Simulation summary

| Formula | Symmetry | System | Functional | Remark | Computed band gap [eV] | experiment |
|---|---|---|---|---|---|---|
| Al<sub>2</sub>TaNbN<sub>4</sub>O<sub>2</sub> | P1, No. 1 | - | GLLB-SC | - | 4.9 | - |
| MgCd2S3 | P3m1 | - | HSE06@PBE | - | 2.5 | - |
| Pd2S2SeTe | P21, #4 | under 2 GPa | rVV10 | - | 0.0 | - |
| AuBiO<sub>2</sub> | P4mm, No. 99 | - | LDA (VWN) | - | 0.0 | - |
| MgZnO2 | P3m1 | +1% biaxial strain in the (0001) plane | HSE06@PBE | - | 3.6 | Mg0.5Zn0.5O (alloy): band gap 4.5 eV (film) |
| α-LaC<sub>2</sub> | - | -0.8% uniaxial strain along [001] | PBEsol | - | 0.0 | unstrained LaC2 (tI6 (CaC2 type), I4/mmm): band gap 0 eV (a metal, no gap) |
| CdHgSTe | Pmm2 | - | HSE06 | - | 0.6 | - |
| MnO2 | Fd-3m | - | revTPSS | not the ground state | 0.8 | MnO2 (β, P42/mnm): band gap 0.26 eV |
| ZrSi<sub>5</sub>N<sub>8</sub> | R-3m, No. 166 | - | LDA | - | 1.5 | - |
| Cs<sub>2</sub>O<sub>6</sub>IBr | Cm, No. 8 | - | PBE | - | 3.1 | - |
| SnSi<sub>3</sub> | P-4m2, No. 115 | - | GW (G₀W₀@PBE) | - | 0.7 | - |
| PbSnO3 | P4mm | - | LDA | - | 1.4 | PbSnO3 (Fd-3m): band gap 2.8 eV (powder, UV-vis diffuse reflectance) |
| Mg<sub>2</sub>Zn<sub>3</sub>O<sub>5</sub> | Cm, No. 8 | - | PBEsol | - | 1.5 | Zn0.6Mg0.4O (alloy, wurtzite, P63mc): optical gap 4.35 eV (film, 298 K, direct-gap plot, excitonic edge, barrier layer, optical transmittance) |
| MnPtNiGa | F-43m, No. 216 | - | r2SCAN | - | 0.0 | - |
| In<sub>3</sub>Al<sub>3</sub>PSb<sub>5</sub> | P3m1, No. 156 | - | LAK | - | 0.2 | - |
| Nb<sub>2</sub>Mo<sub>2</sub>S<sub>5</sub>Se<sub>3</sub> | P3m1, No. 156 | +2.4% biaxial strain in the (0001) plane | GFN1-xTB (tight binding) | - | 0.0 | - |
| ScInN2 | P4/mmm | at 3 GPa | PBE | - | 0.5 | - |
| Y<sub>3</sub>NbO<sub>7</sub> | Cmmm, No. 65 | - | HSE06@PBE | - | 4.7 | - |
| GaAlNP | P3m1, No. 156 | -1% biaxial strain in the (10-10) plane | r²SCAN+rVV10 | - | 0.0 | - |
| GaAlO3 | Cm | -1% biaxial strain in the (010) plane | PBE | - | 3.1 | GaAlO3 (alloy, R-3c): band gap 6.45 eV (film, XPS energy-loss onset) |
| AlBAs<sub>2</sub> | I2<sub>1</sub>2<sub>1</sub>2<sub>1</sub>, No. 24 | -1% uniaxial strain along [001] | HSE06@PBE | - | 1.4 | - |
| YAl<sub>4</sub>BN<sub>6</sub> | P3m1, No. 156 | at 12 GPa | GW (G₀W₀@PBE) | - | 3.8 | - |
| NaLaPI | P4/mmm, No. 123 | - | HSE06 | - | 0.7 | - |
| corundum-type Ga<sub>2</sub>O<sub>3</sub> | - | +2.4% biaxial strain in the (0001) plane | PBEsol | - | 2.3 | unstrained Ga2O3 (α, corundum, R-3c): band gap 5.1 eV |
| V<sub>6</sub>AlSb | Pm-3, No. 200 | -1.5% biaxial strain in the (111) plane | PBE | - | 0.0 | - |
| TaNbCo<sub>6</sub> | P4/mmm, No. 123 | +1.6% biaxial strain in the (001) plane, other dimensions held | PBEsol | - | 0.0 | - |
| SnC<sub>8</sub>Si | P1, No. 1 | P1 order with 60% unlike pairs | r2SCAN | - | 0.9 | - |
| Ge3Si3N8 | R3 | - | PBE | - | 3.1 | - |
| HfZr<sub>3</sub>Se<sub>8</sub> | P-3m1, No. 164 | - | HSEsol | - | 0.6 | - |
| α-CsSnBr<sub>3</sub> | - | +2% uniaxial strain along [110] | GW (G₀W₀@PBE) | - | 1.4 | - |
| HfZrTi<sub>2</sub>S<sub>8</sub> | P3m1, No. 156 | +1.5% biaxial strain in the (0001) plane | HSEsol | doubtful: the step to a band edge, which was taken from another method's bands, may not hold here | 0.8 | - |
| PdAuSn<sub>2</sub> | P-3m1, No. 164 | +0.75% uniaxial strain along [0001] | rSCAN | - | 0.0 | - |